We ran revPBE+D3 on Mn3B4 (space group Immm) and found that its spin moment per Mn atom is 1.59 μ_B. Experiment gives Mn3B4 (Immm) an ordered moment of 2.92 μB (powder, for Mn, Mn at 2(c) site, neutron diffraction). We ran DFT-PBEsol on 2-MnP4 and found that its spin moment per Mn atom is 0.00 μ_B. When Cs2KMnF6 (space group Fm-3m) is calculated with revTPSS, the spin moment per Mn atom is 3.21 μ_B. We ran vdW-DF3-opt2 on MnNi (space group P4/mmm) and found that its spin moment per Mn atom is 2.93 μ_B and its spin moment per Ni atom is 0.00 μ_B. Experimentally, MnNi (CuAu type, P4/mmm) has an ordered moment of 3.8 μB (for Mn, 0 K). We ran r2SCAN0 on BaMn2As2 (space group I4/mmm) and found that its spin moment per Mn atom is 4.36 μ_B. Experimentally, it has an ordered moment of 3.88 μB (tetragonal ThCr2Si2-type, for Mn, 10 K, neutron powder diffraction). We ran rev-vdW-DF2 on cubic perovskite TlMnCl3 and found that its spin moment per Mn atom is 4.20 μ_B. When TlMnCl3 (phase not stated) is measured, the ordered moment is 4.7 μB (for Mn, 4.2 K, neutron diffraction). When Sm2Mn3Sb4S12 (space group C2/m) is calculated with r2SCAN+rVV10 (remark: 4f moments left out), the spin moment per Mn atom is 4.21 μ_B. We ran DFT-PBEsol on tetragonal Mn2B (space group I4/mcm) and found that its spin moment per Mn atom is 0.55 μ_B and its spin moment per B atom is 0.00 μ_B.